Simulation summary

Compound; Space group; System; Method; Remark; Highest optical phonon frequency at Γ [cm⁻¹]; measured
GaBiO₄; P3₁21; -; GGA-PBE; without LO-TO splitting; 696; -
Ge₂SSe₃; C2; -; r²SCAN; without LO-TO splitting; 365; -
InGa₂AlP₄; P4̄m2; uniaxial [001] strain of +1.5%; GGA-PBEsol; without LO-TO splitting; 438; -
A15 V₃Au; -; -; GGA-PBE; without LO-TO splitting; 226; -
Li₂NiH₄; I4/mmm; -; GGA-PBE; without LO-TO splitting; 1865; -
Ru2Rh3CoAl6; Pmmm; -; MACE-MPA-0 (machine-learned potential); without LO-TO splitting; 357; -
GaAlP2; R3m; on the lattice of GaAlAs2; GGA-PBEsol; without LO-TO splitting; 392; -
Hf₄NbN₅; I4/mmm; -; PET-MAD-S 1.6 (machine-learned potential); without LO-TO splitting; 572; -
Mg₂Cl₃Br; P6̄m2; -; GGA-PBE; without LO-TO splitting; 330; -
Hg₂SeTe; R3m; pressure: 3 GPa; Stillinger-Weber (force field); without LO-TO splitting; 219; -
In₂PAs; P4̄m2; -; GGA-PBE; without LO-TO splitting; 279; -
NbMnCoGa; F-43m; -; GGA-PBEsol; without LO-TO splitting; 268; -
Li₂AuAgZn₂; P6̄m2; -; SevenNet-l3i5 (machine-learned potential); without LO-TO splitting; 398; -
GaSbCl3I3; P3; -; PBE+D3(BJ); without LO-TO splitting; 263; -
Ca₃PCl₃; Pm3̄m; -; GGA-PBE; without LO-TO splitting; 260; -
SnSiGe2; I-42d; -1% uniaxial strain along [001]; PET-MAD-S 1.6 (machine-learned potential); without LO-TO splitting; 383; -
Na₆SbBi; P6̄m2; -; DFT-LDA; "doubtful; without LO-TO splitting"; 219; -
hexagonal molybdenum monophosphide; -; +2.4% biaxial strain in (0001), no Poisson relaxation; GGA-PBEsol; without LO-TO splitting; 388; unstrained MoP (P-6m2): highest zone-centre phonon = 409 cm⁻¹ (single crystal, Raman at room temperature)
AsAlN2; P3m1; -; optB88-vdW; without LO-TO splitting; 809; -
CaMg2PBi; P3m1; -; PET-OMAD-S (machine-learned potential); without LO-TO splitting; 286; -
V4NbC5; I4/mmm; -; PET-OMat-S (machine-learned potential); without LO-TO splitting; 681; -
HfSTe; -; sheet; GGA-PBEsol; without LO-TO splitting; 309; -
Al₃As₂Sb; I4̄m2; +1% (001) biaxial strain; GGA-PBE; without LO-TO splitting; 352; -
rock-salt potassium bromide; Fm3̄m; -; GGA-PBEsol; without LO-TO splitting; 115; KBr (Fm-3m): highest zone-centre phonon = 115 cm⁻¹ (film, far-infrared transmission)
HoAgS₂; I4₁/amd; -; MACE-MPA-0 (machine-learned potential); without LO-TO splitting; 251; -
hcp metallic silver; -; -2.4% (0001) biaxial strain; r²SCAN; without LO-TO splitting; 162; -
Zn₅S₂Se₂Te; I4mm; -; PET-MAD-S 1.6 (machine-learned potential); without LO-TO splitting; 331; -
MoWS₂Te₂; P6̄m2; +1.5% (0001) biaxial strain; optB88-vdW; without LO-TO splitting; 391; -
TaSnTe₄; -; two-dimensional crystal, in-plane strain: +3%, biaxial; PET-OMAD-S (machine-learned potential); without LO-TO splitting; 172; -
barium rhenium hydride; P6₃/mmc; lattice parameters set to SrReH₉ values; GGA-PBE; without LO-TO splitting; 2143; unstrained BaReH9 (P63/mmc): highest zone-centre phonon = 1991 cm⁻¹ (powder, Raman spectroscopy)
CdHgSTe; P3m1; +0.8% (0001) biaxial strain; r²SCAN; without LO-TO splitting; 253; -
K2CuBiBr6; Fm-3m; -; RPBE; without LO-TO splitting; 170; -